Calculated properties

Heusler InCo2Fe (-1.5% biaxial strain parallel to (001)) was studied in PBE, where its Fermi-surface average of vF equals 5.091 10⁵ m/s, its maximum local spin moment equals 2.810 μ_B, its energy difference ΔE with respect to the unstrained lattice equals 3.056 meV per atom and its average of the two in-plane principal stresses (tension taken as positive) equals -2.319 GPa.

intermetallic Li3Cu in Pm-3m was studied in r²SCAN (remark: doubtful), where its Fermi-surface average of vF equals 6.892 10⁵ m/s.

Within PBE, Al in Im-3m (remark: doubtful) is found to have a Fermi-surface average of vF of 16.14 10⁵ m/s.

intermetallic InBi in P4/nmm was studied in PBE+D3(BJ), where its Fermi-surface average of vF equals 6.566 10⁵ m/s, its Voigt–Reuss–Hill shear modulus equals 22.10 GPa, its aggregate Young's modulus Y (VRH) equals 56.12 GPa, its elastic constant C11 equals 68.66 GPa, its elastic constant C12 equals 36.85 GPa and its elastic constant C13 equals 29.12 GPa.

NiCu in Pm-3m was studied in rSCAN, where its Fermi-surface average of vF equals 2.215 10⁵ m/s and its maximum local spin moment equals 0.264 μ_B.

intermetallic MgCd3 in P-6m2 was studied in PBE (remark: doubtful), where its Fermi-surface average of vF equals 10.45 10⁵ m/s.

intermetallic RuNiCuAl in P4mm was studied in PBE (remark: doubtful), where its Fermi-surface average of vF equals 2.838 10⁵ m/s.

Within PBEsol, intermetallic Ni2CuSn in P-6m2 (remark: doubtful) is found to have a Fermi-surface average of vF of 4.308 10⁵ m/s.

Measurements on CoFe0.5Al0.5 (Pm-3m) find an ordered moment of 2.68 μB (film, 10 nm, for Fe, 300 K, XMCD sum rules). intermetallic Co2FeAl in Fm-3m (+1.5% axial strain in the [001] direction) was studied in PBE, where its Fermi-surface average of vF equals 6.349 10⁵ m/s, its maximum local spin moment equals 2.744 μ_B, its energy difference ΔE with respect to the unstrained lattice equals 1.059 meV per atom and its uniaxial stress (tension positive) equals 2.220 GPa.

AgGaOS in P3m1 (at 7.5 GPa) was studied in PBEsol (remark: doubtful), where its Fermi-surface average of vF equals 3.026 10⁵ m/s.

tantalum nitride (TaN) in P63mc was studied in PBE (remark: doubtful), where its Fermi-surface average of vF equals 2.879 10⁵ m/s.

Within PBE, Pd3Au in Pm-3m (on the lattice of Ag3Au) (remark: doubtful) is found to have a Fermi-surface average of vF of 2.251 10⁵ m/s.

intermetallic AgAu2Sn in F-43m was studied in PBE, where its Fermi-surface average of vF equals 9.472 10⁵ m/s.

intermetallic PdBi in P63/mmc was studied in LDA (VWN) (remark: doubtful), where its Fermi-surface average of vF equals 8.228 10⁵ m/s.

hafnium nitride (HfN) in P63/mmc was studied in PBE (remark: doubtful), where its Fermi-surface average of vF equals 4.980 10⁵ m/s.

GaAl in C2/m (+2% biaxial strain in the (001) plane) was studied in PBEsol, where its Fermi-surface average of vF equals 13.08 10⁵ m/s, its energy difference ΔE with respect to the unstrained lattice equals 5.534 meV per atom and its average of the two in-plane principal stresses (tension taken as positive) equals 2.418 GPa.

Within PBEsol, calcium telluride (CaTe3) in P4/mmm is found to have a Fermi-surface average of vF of 15.38 10⁵ m/s.

Within LDA, titanium sulfide (TiS2) in P-3m1 ((0001) biaxial strain, ε∥ = +3%, ε⊥ = 0) is found to have a Fermi-surface average of vF of 2.979 10⁵ m/s, an energy difference ΔE with respect to the unstrained lattice of 17.41 meV per atom and an average of the two in-plane principal stresses (tension taken as positive) of 5.112 GPa.

Within r²SCAN, AuIn in P3m1 (remark: doubtful) is found to have a Fermi-surface average of vF of 8.809 10⁵ m/s.

SiGe in P63/mmc was studied in r²SCAN, where its Fermi-surface average of vF equals 12.16 10⁵ m/s.

Within PBEsol, Ge2Si in I4/mmm is found to have a Fermi-surface average of vF of 11.79 10⁵ m/s and an energy difference ΔE with respect to the Cmcm phase of 329.9 meV per atom.

Within revTPSS, Ru2GeSi in P4/mmm (remark: doubtful) is found to have a Fermi-surface average of vF of 7.803 10⁵ m/s.

Within PBEsol, BiGaAsSb in R3m (remark: doubtful) is found to have a Fermi-surface average of vF of 11.21 10⁵ m/s.

intermetallic Li2CdSn in Fm-3m was studied in PBEsol (remark: doubtful), where its Fermi-surface average of vF equals 9.499 10⁵ m/s.

intermetallic Hf2GaAl in Cmmm (-1% biaxial strain parallel to (010)) was studied in PBE (remark: doubtful), where its Fermi-surface average of vF equals 4.557 10⁵ m/s.

Within PBEsol, intermetallic NaTl3 in Pm-3m (remark: doubtful) is found to have a Fermi-surface average of vF of 10.42 10⁵ m/s.

Within LDA, NiCd in P-6m2 (remark: doubtful) is found to have a Fermi-surface average of vF of 4.280 10⁵ m/s.

Within PBE, vanadium titanium silicide (VTiSi2) in Cmmm (remark: doubtful) is found to have a Fermi-surface average of vF of 3.254 10⁵ m/s.

Within PBEsol, BaY2Zr in P-6m2 (+1% uniaxial strain along [1-100], other dimensions held) (remark: doubtful) is found to have a Fermi-surface average of vF of 2.362 10⁵ m/s.

Within PBEsol, CuNi3 in Pm-3m (at 8 GPa) is found to have a Fermi-surface average of vF of 2.731 10⁵ m/s and a maximum local spin moment of 0.474 μ_B.

TiMoN2 in P-3m1 (on the lattice of ZrMoN2) was studied in RPBE, where its Fermi-surface average of vF equals 3.138 10⁵ m/s.

Within LDA, tantalum vanadium carbide (TaVC2) in P-6m2 (remark: doubtful) is found to have a Fermi-surface average of vF of 4.080 10⁵ m/s.